Simulation summary

crystal & space group & case & functional & result & experimental value \\
\hline
SnZrSSe$_{3}$ & P2$_{1}$/m, no. 11 & - & HSE12 & calculated smallest direct gap 1.900 eV & - \\
cadmium metasilicate & R$\bar{3}$, no. 148 & - & TPSSh & calculated smallest direct gap 3.614 eV & CdSiO3 (P21/c): band gap 5.1 eV (powder, 10 K, synchrotron UV-VUV luminescence excitation edge) \\
TlTaO$_{4}$ & P2/c, no. 13 & - & HSEsol & calculated smallest direct gap 3.784 eV; hole mass (harmonic mean over directions) 0.903 m_e & - \\
LaYScAlO$_{6}$ & R3, no. 146 & +0.8% biaxial strain parallel to (0001) & DFT-HSE06 & calculated smallest direct gap 6.084 eV & - \\
ZnCd$_{2}$Sn$_{3}$O$_{6}$ & P4mm, no. 99 & - & PBE0 & calculated smallest direct gap 2.409 eV & - \\
Na$_{2}$Li$_{2}$MgZnTe$_{4}$ & Cm, no. 8 & +3.6% strain along the [010] axis, no transverse cell relaxation & PBE0 & calculated smallest direct gap 2.510 eV & - \\
ordered MgSe$_{0.125}$Te$_{0.875}$ & Fmm2, no. 42 & +0.75% biaxial strain parallel to (100) & WC & calculated smallest direct gap 2.273 eV & - \\
La$_{2}$AgAuO$_{4}$ & P$\bar{1}$, no. 2 & - & DFT-HSE06 & calculated smallest direct gap 3.007 eV & - \\